First-principles data

compound	symmetry	case	experiment	method	remark	result
AlAs$_4$In$_3$	#215	at the lattice parameters of AlGa$_3$As$_4$	-	r2SCAN	without LO-TO splitting	top zone-centre optical mode 418 cm⁻¹
Hf3GeO8	P-43m	+2% biaxial strain in the (111) plane	-	PBE	-	unit-cell parameter a 5.093 Å; ρ 9.263 g/cm^3; mean nearest-neighbour (NN) spacing 1.973 Å; shortest bond length from Hf to its first coordination sphere 2.080 Å; largest Hf–ligand distance in the first coordination shell 2.394 Å; perpendicular strain ε$_⊥$ along the (111) normal -2.123 %
Hg$_3$P$_4$Sb$_2$	#215	-	-	MACE-MPA-0 (machine-learned potential)	without LO-TO splitting	top zone-centre optical mode 203 cm⁻¹
Pb2ZrSnO6	P4/mmm	-	-	LDA	-	m$_e$* 0.27 m_e
Hf$_3$N$_4$V	#221	at the lattice parameters of Hf$_3$TiN$_4$	-	PBEsol	doubtful	spin polarization around the Fermi energy 25.86 %
Ga$_3$In$_3$LuMg	#115	-	-	PBEsol	-	mean atomic volume 20.7 Å³ per atom
SeTeZn$_2$	#156	under biaxial strain of +1.5% in the (11$\bar{2}$0) plane	-	LDA	-	E$_{strain}$ 3.899 meV/atom; ⟨σ$_∥$⟩ (tension positive) 1.681 GPa
silicon	#12	-	Si (Fd-3m): highest zone-centre phonon 521 cm⁻¹ (at room temperature, by Raman spectroscopy)	modified Tersoff (force field)	without LO-TO splitting	top zone-centre optical mode 612 cm⁻¹
GdTiO2S	P4/mmm	-	-	PBE	-	magnetization M 1.34 Bohr magnetons per atom
TaMo3	Pm-3m	-	-	EAM (force field)	without LO-TO splitting	top zone-centre optical mode 200 cm⁻¹
CuAu-ordered Ga2PAs	P-4m2	+1% uniaxial strain along [001]	unstrained Ga2PAs (alloy, F-43m): band gap 2.0 eV (300 K)	HSE06@PBE	-	calculated bandgap energy 1.81 eV
HgPbO3	R32	+2% biaxial strain in the (0001) plane, other dimensions held	-	PBEsol	doubtful	DOS near E$_F$ (about ±0.2 eV) 0.175 states/eV per atom